First-principles data

1. Hf$_{2}$TeS$_{3}$ (No. 164): HSE06+D3(BJ) (remark: doubtful: it includes the strain energy of another functional's geometry) ΔE$_{f}$ -1.6 eV per atom
2. NiBa$_{3}$O$_{4}$ (No. 167), Re dopant on a Ni site (ReNi), 1/4 substitution: r2SCAN cell parameter a 7.880 Å, c-axis length 16.71 Å, ⟨d$_{NN}$⟩ (dopant site, 3-fold coordination) 1.825 Å, per-atom volume change ΔV/V$_{0}$ 1.595 %
3. AlCoNb (No. 62): N12 (remark: doubtful: it includes the strain energy of another functional's geometry) ΔE$_{f}$ -0.4 eV per atom
4. Al$_{4}$YMg, film with its surfaces parallel to the (100) planes, thickness ≈ 9 Å, indexed as {11-20} in the underlying hexagonal cell, Cd substituted for the outermost Mg: r2SCAN work function φ 4.1 eV
5. TiZr$_{2}$HfS$_{6}$O$_{2}$ (No. 5): rMS-RPBEl (remark: doubtful) electron effective mass 4.40 m₀
6. (100)-oriented CoHfSi$_{2}$ surface (No. 63), 9.3-Å-thick slab: r2SCAN+rVV10 DOS within ~0.2 eV of E$_{F}$ 0.494 states/eV per atom
7. (100)-oriented Al$_{5}$As$_{3}$Sb$_{2}$ surface (No. 44), 8.3-Å-thick slab: PBEsol+D3 (remark: doubtful: it includes the strain energy of another functional's geometry) surface energy per unit area 0.8 J m-2
8. VMo2NbS8 (Cm): r2SCAN+rVV10 DOS within ~0.4 eV of E$_{F}$ 0.498 states/eV per atom
9. (001)-oriented WSi surface (No. 129), 11.2-Å-thick slab: r2SCAN work function φ 4.2 eV
10. (11$\bar{2}$0)-oriented CuCs$_{5}$Sb$_{2}$ surface (No. 166), 6.3-Å-thick slab: HSE06 electron affinity χ 1.2 eV
11. Al$_{2}$InYN$_{4}$ (No. 82): HSEsol calculated widest band gap in the vicinity of the Fermi level 2.975 eV, calculated energy of the lowest unoccupied state relative to the highest occupied state 2.975 eV
12. FeTi2O5 (Cmcm), (001) surface, 15.0 Å film: r2SCAN+rVV10 net magnetic moment μ 0.5 μ_B/atom
13. corundum-type indium(III) oxide (No. 167), As dopant on an O site (AsO), 1/24 substitution: HSE06 (remark: doubtful) calculated widest band gap in the vicinity of the Fermi level 1.120 eV [measured: undoped In2O3 (corundum type, R-3c): band gap 3.0 eV (approximate)]
14. Ga$_{6}$Te$_{2}$Se$_{3}$S (No. 8), atomically thin sheet, 2L: HSE06+D3(BJ) (remark: doubtful) electron affinity χ 3.7 eV
15. (10$\bar{1}$0)-oriented C14 Cr$_{2}$Ti surface, 8.4-Å-thick slab: PBEsol DOS within ~0.2 eV of E$_{F}$ 1.147 states/eV per atom
16. CoLaSr (No. 63): r2SCAN volume per atom 34 Å³ per atom
17. BaCu3O4 (Pm-3n): PBEsol volume per atom 12 Å³ per atom [measured: BaCu3O4 (Cmmm): volume 14.80 Å³/atom (diffraction)]
18. 2H-niobium disulphide (No. 194), Ce dopant on a Nb site (CeNb), x_Ce = 5.56%: r2SCAN+D3(BJ) cell parameter a 3.367 Å, c-axis length 11.97 Å, ⟨d$_{NN}$⟩ (dopant site, 6-fold coordination) 2.670 Å, per-atom volume change ΔV/V$_{0}$ 2.250 %
19. Sr$_{3}$GeO (No. 74), Si dopant on a Ge site (SiGe), 1/8 substitution: r2SCAN substitutional energy 0.5 eV
20. Sc5Rh6Ga (Immm), (001) surface, 6.7 Å film: r2SCAN DOS within ~0.2 eV of E$_{F}$ 0.539 states/eV per atom
21. HfS$_{2}$ (hafnium disulphide) (No. 227), (001) face, 12.8-Å-thick slab: LDA (remark: doubtful: it includes the strain energy of another functional's geometry) surface energy per unit area 0.7 J m-2
22. Sn$_{4}$TaTi (No. 140), neutral Sn-on-Ti antisite (SnTi), supercell size: 24 atoms: r2SCAN DOS within ~0.4 eV of E$_{F}$ 0.559 states/eV per atom
23. (101)-oriented InCo$_{2}$Ti$_{2}$ surface (No. 127), 10.7-Å-thick slab: HSE06 DOS within ~0.2 eV of E$_{F}$ 0.489 states/eV per atom
24. A15 Nb3Al (Pm-3n), Re substituting for Nb, 1 in 24: HSE06 DOS within ~0.4 eV of E$_{F}$ 0.856 states/eV per atom